calcium oxide (CaO2) (space group I4/mmm, #139) | optB88-vdW | V/N: 12.4 A^3/atom
AuCuSnBi (space group P3m1), +2% biaxial strain in the (11-20) plane, other dimensions held | PBE | calculated band gap: 0.00 eV
intermetallic FeCo3PtNi3 (space group Pmm2, #25), uniaxially strained by +2.4% along [010] | PBE | electronic DOS in a window of about ±0.2 eV centered on the Fermi energy: 1.018 states/eV per atom | spin polarization near E_F: -67.26 % | maximum spin magnetic moment on a single atom: 2.561 μ_B
ordered Mg0.5Cd0.5Sn0.5Ge0.5O3 (space group R3, #146), using the MgZnSnGeO6 cell parameters | TPSS | calculated minimum direct energy gap: 2.518 eV
AlN (space group Fm-3m), -1% uniaxial strain along [111] | SevenNet-l3i5 (machine-learned potential) (remark: without LO-TO splitting) | highest Γ-point phonon frequency: 393 cm^-1 [experimental value: AlN (F-43m): highest zone-centre phonon 646 cm⁻¹ (film, infrared spectroscopic ellipsometry)]
intermetallic MnFeNi6 (space group P4/mmm, #123), (001) biaxial strain, ε = +1.5% | PBE | lattice parameter a: 3.612 Å | unit-cell parameter c: 6.988 Å | mass per unit volume: 8.430 g/cm^3 | average nearest-neighbor distance ⟨d_NN⟩: 2.502 Å | shortest bond length from Ni to its first coordination sphere: 2.491 Å | maximum first-shell Ni–neighbour separation r_max: 2.554 Å
BaTi2SnO6 (space group Fm-3m), on the lattice of PbTi2SnO6 | PBEsol | average nearest-neighbor distance ⟨d_NN⟩: 2.118 Å | mean distance d_avg of the 12 nearest atoms from the Ba site: 2.766 Å
ordered Ta0.5Nb1.5CN (space group I4/mmm, #139), (001) biaxial strain, ε = -1.5% | PBEsol | V/N: 10.5 A^3/atom
ordered Cs0.5Li0.5S (space group P3m1, #156) | PBE | V/N: 31.1 A^3/atom
ordered Sn0.25Si0.75 (space group P2_1/m, #11), using the GeSi3 cell parameters | LDA (remark: doubtful) | electronic DOS in a window of about ±0.4 eV centered on the Fermi energy: 0.130 states/eV per atom
PdCu3As2 (space group P-4m2) | WC | V/N: 14.5 A^3/atom
TiWCo3Ni3 (space group Pmm2) | PBE | magnetic moment per atom: 0.07 μ_B/atom
intermetallic Fe2CoPd5 (space group P4/mmm, #123) | PBE | magnetic moment per atom: 1.22 μ_B/atom
HfSnGe2O8 (space group I-4, #82), uniaxially strained by +1.6% along [001] | PBEsol | CBM effective mass: 0.28 mₑ
cadmium telluride (CdTe) (space group P6_422, #181) | HSE06@PBE | calculated band gap: 0.84 eV [experimental value: CdTe (F-43m): band gap 1.56 eV (0 K)]
Sb2SeTe2, freestanding sheet | PBEsol | lattice parameter a: 4.160 Å | average nearest-neighbor distance ⟨d_NN⟩: 2.935 Å | thickness t measured between outermost atomic centres: 7.219 Å